formula	space group	functional	volume [Å³/atom]	experiment
tetragonal Ag2 Cu1 Y3	P4/mmm	r2SCAN	23	-
trigonal F6 Pd1 Ru1	P-31c	r2SCAN	13	-
monoclinic La1 Rb2 Sc1 Se4	P2/m	r2SCAN+rVV10	30	-
Ag4O2N2S	Pna21	r2SCAN	15	volume 14.97 Å³/atom (diffraction)
monoclinic Ba1 Ge1 Te2	C2/c	r2SCAN+rVV10	38	-
Ni2Ru2Rh	C2/m	r2SCAN	12	-
cubic Ga1 Mn4 Nb1	F-43m	r2SCAN	13	-
tetragonal Ca1 Pd2 Sr2	P4/mbm	r2SCAN	29	-
Tl4NpSe4	C2/m	r2SCAN+rVV10	30	-
trigonal F6 Li2 Pa1	P-31m	r2SCAN	12	-
tetragonal Ag1 Pt1 Rh1	P4/nmm	r2SCAN	15	-
Cs3BaCa2I9	P-3m1	r2SCAN+rVV10	50	-
triclinic Mn8 Nb3 Ta1	P1	r2SCAN	15	-
TiNi6Ga	P4/mmm	r2SCAN	11	-
tetragonal Pd1 Y2	I4/mmm	r2SCAN	25	-
NiPdF5	P-1	r2SCAN+U	13	-
CrP2O7	C2	r2SCAN+U	11	-
trigonal F6 Mn1 Ra2	P-3m1	r2SCAN+U	16	-
orthorhombic Cd1 Cs1 Pr1 Se3	Cmcm	r2SCAN+rVV10	33	volume 32.43 Å³/atom (153 K, diffraction)
monoclinic Cl6 Fe2 Hg1	P21/c	r2SCAN+U+rVV10	27	-
cubic Ba2 H6 V1	Fm-3m	r2SCAN	15	-
orthorhombic Ag1 Cu1 Se4 Sn2	Fmm2	r2SCAN+rVV10	25	-
orthorhombic Ni1 P2 Rb2	Cmcm	r2SCAN+rVV10	26	-
orthorhombic Cu1 Sc1 Si2	Cmcm	r2SCAN	15	-